Within PBEsol, La2O3 (lanthanum(III) oxide) [P6/mmm] (biaxially strained by -1% in the (0001) plane) is found to have a lattice strain perpendicular to the (0001) planes of 0.413 %.

MgZnHf2O6 [R3] (biaxially strained by +1% in the (11-20) plane) was studied in r2SCAN, where its lattice constant a equals 5.287 angstrom, its c lattice constant equals 14.37 angstrom, its theoretical density equals 7.841 g/cc, its average distance from each atom to its closest neighbor equals 2.022 angstrom, its shortest O nearest-neighbour distance equals 2.008 angstrom and its longest O bond length in the first coordination shell equals 2.417 angstrom.

Within PBEsol, NiAs-type vanadium monophosphide [P63/mmc] is found to have a theoretical density of 5.279 g/cc, an average distance from each atom to its closest neighbor of 2.370 angstrom, a lattice constant a of 3.085 angstrom, a c lattice constant of 6.254 angstrom and an average nearest-neighbor distance at the 6-coordinate P site of 2.370 angstrom. Experimentally, it has a density of 5 g/cm³ (hexagonal, theoretical density) and a = 3.18, c = 6.22 Å (NiAs type).

SrMgFeH6 [F-43m] was studied in PBEsol (remark: doubtful), where its direction-averaged hole mass mh (harmonic mean) equals 7.569 m_0.

Within rev-vdW-DF2, SbBN2 [P-3m1] is found to have a V/N of 14.1 Å^3/atom.

IrSn2 [Fm-3m] was studied in PBE (remark: without LO-TO splitting), where its ω_max(Γ) equals 148 1/cm.

CaHf2Pb2 [P4/nmm] was studied in MACE-MPA-0 (machine-learned potential), where its single-crystal elastic constant C44 equals 25.67 GPa.

Within GFN1-xTB (tight binding), ordered Si0.5Ge0.5 [P63/mmc] (+2.4% axial strain along [11-20] at fixed cross-section) (remark: without LO-TO splitting) is found to have an ω_max(Γ) of 376 1/cm. Measurements on Si0.5Ge0.5 (diamond-type random alloy, Fd-3m) find a highest zone-centre phonon of 490 cm⁻¹ (film, 300 K, Raman scattering).

Bi2FeAlO6 [C2/m] was studied in TPSS (remark: doubtful), where its maximum spin magnetic moment on a single atom equals 2.149 μB.

Within PBE, Ni2AuSn [P4/mmm] is found to have a B0 of 147 GPa.

PbCdSSe [P3m1] was studied in PBE, where its computed direct gap Eg,dir equals 0.775 eV.

ordered Cd0.75Zn0.25S [Cm] (+1.2% uniaxial deformation along [100]) was studied in optB88-vdW, where its V/N equals 24.7 Å^3/atom.

Within PET-MAD-S 1.6 (machine-learned potential), HfZrTaN3 [P3m1] (at a pressure of 5 GPa) is found to have a V/N of 11.3 Å^3/atom.

Within SevenNet-0+D3(BJ) (machine-learned potential), Sn3SSe5 [P3m1] is found to have a lowest zone-centre optic mode frequency (negative when imaginary) of 17.38 1/cm.

Within PBE, Sc2Ru3Cu3C2 [P4mm] is found to have an E_f of -0.10 eV per atom.

Si2CO6 [C222] (at a pressure of 5 GPa) was studied in HSE06@PBE, where its computed E_gap equals 8.00 eV.

Within PBEsol, BAlAsSb [Pm] is found to have a computed E_gap of 0.00 eV.

Within PBEsol, ordered Mg0.25Zn0.75O [Cc] (biaxially strained by -2% in the (001) plane) is found to have a computed E_gap of 1.25 eV. Experimentally, Mg0.25Zn0.75O (alloy, P63mc) has a band gap of 3.83 eV (film, optical absorption).

ordered In0.25Ga0.75Te [P3m1] was studied in PET-OMat-S+D3(BJ) (machine-learned potential), where its single-crystal elastic constant C44 equals 11.51 GPa and its Hill-averaged Poisson ratio equals 0.253.

ZrNbMo2 [P2/m] was studied in PBEsol, where its theoretical density equals 9.154 g/cc, its average distance from each atom to its closest neighbor equals 2.741 angstrom, its lattice constant a equals 2.875 angstrom, its cell parameter along the b axis equals 4.446 angstrom, its c lattice constant equals 5.399 angstrom and its β (conventional cell) equals 98.72 deg.

Within PET-OMAD-S (machine-learned potential), Li2PbPAs [P4mm] (remark: without LO-TO splitting) is found to have an ω_max(Γ) of 414 1/cm.

Sr2ZrTiO6 [Fm-3m] (+3% uniaxial deformation along [111]) was studied in rigid-ion Morse (force field), where its V/N equals 13.3 Å^3/atom.

Within PBE, Ag10Cu2Sn3Sb [Pm] (-1.6% uniaxial deformation along [010]) is found to have an electronic DOS in a window of about ±0.4 eV centered on the Fermi energy of 0.257 states/eV per atom.

WGeSi [I4mm] was studied in PBEsol, where its lattice constant a equals 3.256 angstrom, its c lattice constant equals 8.016 angstrom, its theoretical density equals 11.12 g/cc, its average distance from each atom to its closest neighbor equals 2.631 angstrom, its shortest W nearest-neighbour distance equals 2.633 angstrom and its longest W bond length in the first coordination shell equals 2.731 angstrom.